DFT results

[DFT (PBE)] MoW2Nb2 (C2/m): V/N = 16.7 Å³/atom
[PBE+D3] Bi3Se4 (R-3m): V/N = 29.3 Å³/atom [expt.: volume = 29.67 Å³/atom (diffraction)]
[SevenNet-0+D3(BJ) (machine-learned potential)] CdZn4MgO6 (C2): V/N = 12.8 Å³/atom
[EAM (force field)] Ag3Co (Pm-3m): V/N = 15.6 Å³/atom
[DFT (PBE)] SnZr3Sr4O12 (P4/m): V/N = 14.1 Å³/atom
[DFT (PBEsol)] GeC2Si5 (Amm2): V/N = 14.8 Å³/atom
[DFT (PBEsol)] Ni3Sb4 (C2/m): V/N = 18.2 Å³/atom
[GFN1-xTB (tight binding)] Al2In2P3As (Cmm2): V/N = 23.7 Å³/atom
[DFT (PBE)] AlSb (I-4m2): V/N = 23.4 Å³/atom [expt.: AlSb (F-43m): volume = 28.86 Å³/atom (diffraction)]
[DFT (PBEsol)] Sn2CuAgNi4 (P4/mmm): V/N = 13.5 Å³/atom
[DFT (PBE)] SrLaI4 (C2/c): V/N = 40.3 Å³/atom [expt.: volume = 38.87 Å³/atom (diffraction)]
[DFT (PBE)] Ga3P2Sb (Imm2): V/N = 23.5 Å³/atom
[PET-MAD-S 1.6 (machine-learned potential)] CdSe (Fm-3m): V/N = 22.9 Å³/atom [expt.: CdSe (P63mc): volume = 28.05 Å³/atom (diffraction)]
[PBE+D3(BJ)] VSe2 (P-3m1) (remark: not the ground state): V/N = 18.8 Å³/atom
[PET-OMAD-S+D3(BJ) (machine-learned potential)] monoclinic AlGaO3 (C2/m): V/N = 9.7 Å³/atom
[DFT (PBEsol)] Ga2In3As5 (Imm2): V/N = 25.9 Å³/atom
[SCAN] Ir3Ni2PtCu3 (P31m): V/N = 12.5 Å³/atom
[SevenNet-0 (machine-learned potential)] B8N4AsP3 (R3m): V/N = 8.9 Å³/atom
[DFT (PBE)] Cd4CsAs3 (C2/m): V/N = 29.1 Å³/atom [expt.: Cd4CsAs3 (P4/mmm): volume = 27.29 Å³/atom (200 K, diffraction)]
[DFT (PBE)] PbGe (F-43m): V/N = 33.2 Å³/atom
[WC] InScSi2O7 (C2): V/N = 11.8 Å³/atom
[DFT (PBE)] Co4Fe (I4/mmm): V/N = 11.1 Å³/atom
[PBE+D3(BJ)] SnTiSSe3 (Pm): V/N = 22.9 Å³/atom
[PET-OMat-S (machine-learned potential)] NiCoFe (Imm2): V/N = 11.1 Å³/atom
[PBE+D3(BJ)] Zr2Hf2S5Se3 (Cm): V/N = 22.8 Å³/atom
[DFT (PBEsol)] Ca4IBr7 (Cm): V/N = 32.9 Å³/atom
[DFT (PBEsol)] NiPdIr2Ge4 (Pm): V/N = 15.0 Å³/atom
[DFT (PBEsol)] In2Al2P2AsSb (Pm): V/N = 25.5 Å³/atom
[PET-MAD-S 1.6 (machine-learned potential)] ZrHfO4 (I4_1/a): V/N = 11.2 Å³/atom
[PW91] Sr2H3NO6 (P-62m): V/N = 11.5 Å³/atom [expt.: volume = 11.20 Å³/atom (293 K, diffraction)]
[DFT (PBEsol)] Ni2CoFe5 (Cmm2): V/N = 10.8 Å³/atom
[DFT (PBEsol)] In2Al3P3Sb2 (Cm): V/N = 25.7 Å³/atom